Computed values

crystal, symmetry, measured, method, volume [Å³/atom]
TlV5Se8, "Cm, monoclinic", TlV5Se8 (C2/m): volume 19.62 Å³/atom (diffraction), r²SCAN, 21
LaPdBi, "P6_3mc, hexagonal", -, r2SCAN+rVV10, 26
Na2AgHgF7, "Imma, orthorhombic", -, r²SCAN, 14
Nb5Si3, I4/mcm, volume 16.03 Å³/atom (diffraction), r²SCAN, 16
K2Zr2O5, "C2/c, monoclinic", K2Zr2O5 (Pnna): volume 15.36 Å³/atom (diffraction), r²SCAN, 15
O1-CoO2, P-3m1, CoO2 (Cm): volume 10.12 Å³/atom (diffraction), r2SCAN+U, 10
CrRhPt2, "P4/mmm, tetragonal", -, r²SCAN, 14
BaZnSn, P4/nmm, BaZnSn (P63/mmc): volume 31.37 Å³/atom (diffraction), r²SCAN, 31
CaMn3B8O16, "P1, triclinic", -, r2SCAN+U, 9
NaCd4As3, "R-3m, rhombohedral", "volume 24.12 Å³/atom (200 K, diffraction)", GGA-PBE, 25
Rb5AuSn4, "Cm, monoclinic", -, r²SCAN, 48
Mg3BN3, "P-6m2, hexagonal", Mg3BN3 (P63/mmc): volume 12.46 Å³/atom (diffraction), r²SCAN, 12
RbKO, F-43m, -, r2SCAN+rVV10, 23
Cs2LiInBi2, Ibam, -, GGA-PBE, 41
CaI2, "P-3m1, trigonal", -, GGA-PBE, 47
LaFe2Pt3, "P6/mmm, hexagonal", -, r²SCAN, 18